NaCl-type CdSe was studied in DFT-r2SCAN, where its mean atomic volume equals 23.0 Å3/atom. When CdSe (P63mc) is measured, the volume is 28.05 Å³/atom (diffraction).